With mBEEF, we obtain for aluminum-site cadmium (CdAl) (next to 6 Al and 8 Ni) in Al4CuNi2Pt [P4mm] (1/16 substitution) a DOS near E_F (about ±0.4 eV) of 0.342 states/eV per atom.
With PET-OMAD-S (machine-learned potential), we obtain for Y2PtSi [Amm2] an isotropic shear modulus μ (Hill approximation) of 41.54 GPa, a Hill-averaged Young's modulus of 108.5 GPa, a Poisson's ratio (Hill) of 0.306, a polycrystalline longitudinal sound velocity of 4.404 km s⁻¹, a transverse wave speed c_T in a polycrystalline solid of 2.328 km s⁻¹ and a Debye characteristic temperature from elastic data of 277.7 K.
With PET-OMat-S (machine-learned potential), we obtain for Te substituting for Br in Pb2As3O6Br [P21/m] (1 in 4) a ΔE_sub of 2.2 eV.
With r2SCAN meta-GGA, we obtain for a (101) slab of GaIn4Ti5 [P4/mmm] (11.6 Å slab) a DOS near E_F (about ±0.2 eV) of 0.841 states/eV per atom.
Calculations on a (11-20) slab of Ca4N2ClI [R-3m] (7.4 Å slab) with DFT-LDA yield an electron affinity χ of 1.6 eV.
Calculations on a (100) slab of TiZrSi [P4/nmm] (3.8 Å slab) with r2SCAN meta-GGA yield an average nearest-neighbor distance ⟨d_NN⟩ of 2.592 Å, a slab thickness between the outermost nuclei of 1.939 Å and a shortest interatomic distance of 2.575 Å.
Calculations on a neutral S vacancy in HfAg3S4 [P-43m] (32-atom cell, from the pure elements) with AM05 (remark: doubtful: it includes the strain energy of another functional's geometry) yield a formation energy E_f of 1.6 eV.
With r2SCAN meta-GGA, we obtain for Sn3Pt7 [C2/m] a shortest interatomic distance of 2.704 Å.
With PET-MAD-S 1.6 (machine-learned potential), we obtain for the (11-20) surface of ScPd2Ga [P63/mmc] (10.6 Å film) a surface energy of 1.5 J m⁻².
Calculations on bismuth-site selenium (SeBi) (3-fold site) in BiAt [C2/m] (1/12 substitution) with HSE06+D3(BJ) yield a calculated width of the largest electronic gap close to E_F of 0.492 eV and a calculated gap between the highest occupied and lowest unoccupied levels of 0.000 eV.
With MS-B86bl, we obtain for WMoY2As6 [Pm] a formation energy from the elements of -0.2 eV per atom.
Calculations on a (110) slab of CuNiMg2 [Fm-3m] (4.3 Å slab) with optPBE-vdW yield a surface energy of 1.0 J m⁻².
Calculations on a (100) slab of Ag3AuBa3 [C2/m] (11.2 Å slab) with DFT (PBEsol) yield a DOS near E_F (about ±0.2 eV) of 0.619 states/eV per atom.
Calculations on a (110) slab of ReK3H6 [Fm-3m] (9.0 Å slab) with DFT (PBEsol) yield a calculated VBM–CBM gap of 0.0 eV.
Calculations on a (110) slab of GaPdY2 [P4/mmm] (9.9 Å slab) with PET-OMat-S (machine-learned potential) yield a surface energy of 0.9 J m⁻².
Calculations on the (110) surface of AuSn [P4/mmm] (4.9 Å film) with PBEsol+D3(BJ) yield a work function φ of 4.4 eV.
With r²SCAN+rVV10, we obtain for Ge substituting for Si in Nb2Cr3Si [P63/mmc] (1 in 6) a DOS near E_F (about ±0.4 eV) of 0.514 states/eV per atom.
Calculations on chalcopyrite MgSiP2 with MN12-SX yield a calculated width of the largest electronic gap close to E_F of 2.035 eV and a calculated gap between the highest occupied and lowest unoccupied levels of 2.035 eV. Experiment gives it a band gap of 2.34 eV (chalcopyrite, UV-vis-NIR transmittance).
With HSE06 hybrid DFT, we obtain for silver-site indium (InAg) in Al3CuAg [P-3m1] (1/8 substitution) a DOS near E_F (about ±0.4 eV) of 0.274 states/eV per atom.
With r2SCAN meta-GGA, we obtain for Cu4Ag2AsPS8 [Pm] a mean atomic volume of 19 Å³/atom.
Calculations on a (10-10) slab of Zr2HfC3 [P-3m1] (5.7 Å slab) with DFT (PBEsol) yield a calculated VBM–CBM gap of 0.0 eV.
With TASK, we obtain for a (0001) slab of Mo6Nb [R-3m] (6.4 Å slab) a work function φ of 3.3 eV.
With HSE06 hybrid DFT, we obtain for Zn substituting for Ga in Sr2Au3Ga [Pmm2] (1 in 4) a ΔE_sub of 0.2 eV.
With MVS, we obtain for Al5S8 [F-43m] a DOS near E_F (about ±0.4 eV) of 0.405 states/eV per atom.